{"compound": "Li2SnBr6", "space_group": "P-31m", "method": "vdW-DF", "bulk elastic modulus [GPa]": 12}
{"compound": "Rb2TeCl4Br2", "space_group": "I4/mmm, no. 139", "method": "vdW-DF-cx", "V/N [Å³ per atom]": 32}
{"compound": "Pd2CoSn4", "space_group": "C2/m", "system": "-1.5% biaxial strain in the (001) plane", "method": "r2SCAN", "unit-cell parameter a [Å]": 12.98, "b [Å]": 3.625, "lattice constant c [Å]": 6.649, "density ρ [g/cm³]": 8.928, "⟨dNN⟩ [Å]": 2.597, "shortest bond length from Pd to its first coordination sphere [Å]": 2.667}
{"compound": "GaAlS3", "space_group": "Cmc2_1, no. 36", "system": "-1.5% equibiaxial strain in (010)", "method": "optB88-vdW", "theoretical smallest direct gap [eV]": 2.779}
{"compound": "ordered Mg0.5Zn0.5S0.75Se0.25", "space_group": "C2/m, no. 12", "method": "LDA", "remark": "doubtful: it includes the strain energy of another functional's geometry", "heat of formation [eV atom⁻¹]": -1.1}
{"compound": "Cr4GeC2As", "space_group": "P-6m2, no. 187", "method": "PBEsol+DMFT", "maximum long-time d-shell magnetic moment in the paramagnetic phase [μ_B]": 0.873, "highest instantaneous on-site magnetic moment of the d electrons [μ_B]": 2.146, "mass enhancement m*/m": 1.972}
{"compound": "ThSnSe3", "space_group": "P2_1/m, no. 11", "method": "MACE-MPA-0 (machine-learned potential)", "bulk elastic modulus [GPa]": 36}
{"compound": "TlCdCrBr6", "space_group": "P312, no. 149", "method": "r2SCAN+SOC", "theoretical Eg [eV]": 1.6}
{"compound": "ScZr2As", "space_group": "Cmcm, no. 63", "method": "MACE-MPA-0 (machine-learned potential)", "V/N [Å³ per atom]": 21}
{"compound": "CsAgCdS2", "space_group": "I-4m2, no. 119", "method": "HSE06", "V/N [Å³ per atom]": 27}
{"compound": "chalcopyrite copper aluminium diselenide", "system": "(100) in-plane biaxial strain of +3%, no out-of-plane cell relaxation", "method": "HSE06", "theoretical smallest direct gap [eV]": 2.051, "hole effective mass (harmonic mean over directions) [m_0]": 0.500, "E_strain [meV per atom]": 16.03, "mean in-plane normal stress in the tension-positive convention [GPa]": 3.792, "observed": "unstrained CuAlSe2 (chalcopyrite, I-42d): band gap = 2.67 eV"}
{"compound": "C4H12F4O2Se2Sn2", "space_group": "P-1, no. 2", "system": "uniaxial strain ε = -1.2% along [100]", "method": "HSE06+D3", "maximum first-shell bond length around oxygen [Å]": 1.712, "mean ε_trans [%]": 0.261}
{"compound": "Mg2HfPb", "space_group": "P4/mmm, no. 123", "method": "HSE06", "D(E) averaged from about 0.2 eV below to about 0.2 eV above EF [states/eV per atom]": 0.350, "⟨vF⟩ [10⁵ m/s]": 7.321}
{"compound": "Tl2TaSBr5", "space_group": "I4mm, no. 107", "method": "PBEsol", "remark": "doubtful", "hole effective mass (harmonic mean over directions) [m_0]": 1.244}
{"compound": "FeCuSe3", "space_group": "R-3, no. 148", "method": "TASK", "D(E) averaged from about 0.2 eV below to about 0.2 eV above EF [states/eV per atom]": 0.617, "largest local spin magnetic moment μ_spin [μ_B]": 2.696}
{"compound": "C8H8Fe2N8O4S2", "space_group": "P-1, no. 2", "method": "r2SCAN+D3(BJ)", "V/N [Å³ per atom]": 12, "observed": "volume = 12.20 Å³/atom (183 K, diffraction)"}
{"compound": "SiH4 (monosilane)", "space_group": "I-43m, no. 217", "system": "-0.8% equibiaxial strain in (111)", "method": "HSE06+D3", "remark": "doubtful", "electron effective mass m* [m_0]": 0.92}
{"compound": "Ca3FeNb2O9", "space_group": "P-3m1, no. 164", "method": "r2SCAN", "D(E) averaged from about 0.4 eV below to about 0.4 eV above EF [states/eV per atom]": 0.148, "degree of spin polarisation around EF [%]": -92.44, "largest local spin magnetic moment μ_spin [μ_B]": 3.782}
{"compound": "Sc2Ga2SnO8", "space_group": "C2/m, no. 12", "method": "GW (G0W0 from r2SCAN)", "theoretical Eg [eV]": 5.2}
{"compound": "BaSP2O8", "space_group": "C2/m, no. 12", "method": "r2SCAN", "theoretical smallest direct gap [eV]": 2.936}
{"compound": "CuGaO2 (copper(I) gallium oxide)", "space_group": "Pna2_1, no. 33", "method": "PBEsol", "V/N [Å³ per atom]": 12, "observed": "volume = 11.90 Å³/atom (293 K, diffraction)"}
{"compound": "V2GaGe", "space_group": "P63/mmc", "method": "PBEsol", "bulk elastic modulus [GPa]": 132}
{"compound": "VS2H", "space_group": "R3m, no. 160", "system": "uniaxial strain ε = +3% along [1-100]", "method": "LDA (VWN)", "theoretical smallest direct gap [eV]": 1.907}
{"compound": "double perovskite Sr2NiReO6", "method": "LAK", "net magnetization [μB/atom]": 0.3}